{"formula": "tetragonal LaAgGa₂Al", "sg": "I4̄m2, no. 119", "xc": "HSE06", "calculated energy band gap [eV]": 0.00}
{"formula": "CuBiS2", "sg": "R-3m", "xc": "r2SCAN+D4", "E_f [eV atom⁻¹]": -0.30, "measured": "CuBiS2 (Pnma): formation enthalpy = -0.3581 eV/atom (298 K, EMF)"}
{"formula": "monoclinic ordered Ga₂Se₂.₅S₀.₅", "sg": "Cm, no. 8", "xc": "PBEsol", "isotropic aggregate VS [km s⁻¹]": 1.771, "Debye temperature ΘD from the average sound velocity [K]": 196.5}
{"formula": "rhombohedral ordered MgIn₁.₅Ga₀.₅O₄", "sg": "R3̄m, no. 166", "case": "(112̄0) plane strained biaxially by -2.4%", "xc": "HSEsol+SOC", "calculated energy band gap [eV]": 3.65}
{"formula": "monoclinic ordered CdS₀.₇₅Te₀.₂₅", "sg": "Cm, no. 8", "case": "under uniaxial strain of -1.5% in the [100] direction", "xc": "PBEsol", "strain energy [meV per atom]": 0.828, "uniaxial tensile stress (negative in compression) [GPa]": -0.649}
{"formula": "tetragonal PbHg₄Se₄Te", "sg": "I4̄m2, no. 119", "xc": "r2SCAN", "E_f [eV atom⁻¹]": -0.26}
{"formula": "cubic Zr₃AlC", "sg": "Pm3̄m, no. 221", "case": "lattice parameters set to Ti₃AlC values", "xc": "N12", "remark": "without LO-TO splitting", "highest phonon wavenumber at q = 0 (without LO–TO splitting) [cm⁻¹]": 861}
{"formula": "orthorhombic HfTiNbGa", "sg": "Cmm2, no. 35", "xc": "BEEF-vdW", "mean atomic volume [Å^3/atom]": 18.1}
{"formula": "trigonal La₃Sb₂Te", "sg": "P3̄m1, no. 164", "xc": "PBEsol", "basal-plane ρλ [10⁻¹⁶ Ω m²]": 26.58, "ρλ along the c-axis [10⁻¹⁶ Ω m²]": 27.62, "isotropic Poisson ratio (VRH)": 0.275, "longitudinal wave speed cL in a polycrystal [km s⁻¹]": 3.914, "isotropic aggregate VS [km s⁻¹]": 2.182, "Debye temperature ΘD from the average sound velocity [K]": 224.8}
{"formula": "HfIrAgSn", "sg": "I-4m2", "xc": "PET-OMAD-S (machine-learned potential)", "remark": "doubtful: it relaxed to a cell whose proportions differ from the given one's by over 8%", "elastic constant C44 [GPa]": 66.26, "isotropic Poisson ratio (VRH)": 0.430, "longitudinal wave speed cL in a polycrystal [km s⁻¹]": 3.731, "isotropic aggregate VS [km s⁻¹]": 1.303, "Debye temperature ΘD from the average sound velocity [K]": 169.5}
{"formula": "chalcopyrite ZnSnP₂", "sg": "I4̄2d, no. 122", "case": "(100) plane strained biaxially by +1.6%", "xc": "PET-OMat-S+D3(BJ) (machine-learned potential)", "strain energy [meV per atom]": 3.597, "mean in-plane normal stress in the tension-positive convention [GPa]": 1.565}
{"formula": "rutile-type WO₂", "case": "(100) plane strained biaxially by -1%", "xc": "PBEsol", "mean atomic volume [Å^3/atom]": 10.8, "measured": "unstrained WO2 (P21/c): volume = 11.09 Å³/atom (diffraction)"}
{"formula": "triclinic Bi₇SbO₁₂", "sg": "P1, no. 1", "xc": "LDA", "remark": "doubtful: it includes the strain energy of another functional's geometry", "E_f [eV atom⁻¹]": -1.51}
{"formula": "InGa3P2As2", "sg": "R3m", "xc": "HSE06", "calculated energy band gap [eV]": 0.97}
{"formula": "rhombohedral PtN₂O₂", "sg": "R3̄m, no. 166", "case": "(0001) plane strained biaxially by +1.5%", "xc": "HSE06+D3", "calculated energy band gap [eV]": 3.15}
{"formula": "hexagonal RbNbTe₂", "sg": "P6̄m2, no. 187", "xc": "r2SCAN", "mean atomic volume [Å^3/atom]": 29.7}